First-principles data

GeSi$_5$ (P2/m), Al-for-Ge substitution, 1-in-4 replacement by PBEsol → cell parameter a 5.462 Å, b 3.878 Å, c lattice constant 11.65 Å, doped-site bond distance d$_{avg}$, averaged over the 4 nearest neighbours 2.433 Å, atomic volume change ΔΩ/Ω$_0$ 0.577 %
LaCaNaI$_6$ (P312), (11$\bar{2}$0) facet, d$_{slab}$ = 15.9 Å by PET-OMat-S+D3(BJ) (machine-learned potential) → surface energy γ 0.30 J/m2
ReTa (Cmmm), (100) facet, d$_{slab}$ = 9.4 Å by r²SCAN+SOC (remark: doubtful: it includes the strain energy of another functional's geometry) → surface energy γ 3.77 J/m2
BiTaK$_4$Sb$_2$O$_{12}$ (I4/mmm) by PBE → ΔE$_f$ -1.68 eV atom⁻¹
PbBaF$_6$ (R$\bar{3}$m), neutral native F interstitial, in-plane strain: +1.6% biaxial, plane: (0001), cell size: 24 atoms, μ$_i$ = μ$_i$(pure element) by SevenNet-l3i5+D3(BJ) (machine-learned potential) → energy of formation 0.51 eV
PdNi3 (Pmmm), (110) surface, 4.1 Å film by PBEsol → calculated band-gap energy 0.00 eV
A-type Y2O3 (P-3m1) by WC → V/N 13.3 Å³/atom [experiment: Y2O3 (Ia-3): volume = 15.07 Å³/atom (298 K, diffraction)]
AlGaO$_3$ (R3c) by PBEsol → V/N 9.1 Å³/atom
Sn7Ge (P-43m) by PBE → electronic DOS in a window of about ±0.4 eV centered on the Fermi energy 0.113 states/eV per atom
TaTiO$_4$ (Cmmm) by PBEsol (remark: doubtful) → electronic DOS in a window of about ±0.4 eV centered on the Fermi energy 0.477 states/eV per atom, spin polarization P close to the Fermi level 33.20 %
Sn2Ge2SeTe3 (Cm) by HSE06@PBE → calculated E$_g$^dir 0.698 eV
NbSi2C3 (I-4m2) by WC (remark: doubtful) → electronic DOS in a window of about ±0.4 eV centered on the Fermi energy 0.385 states/eV per atom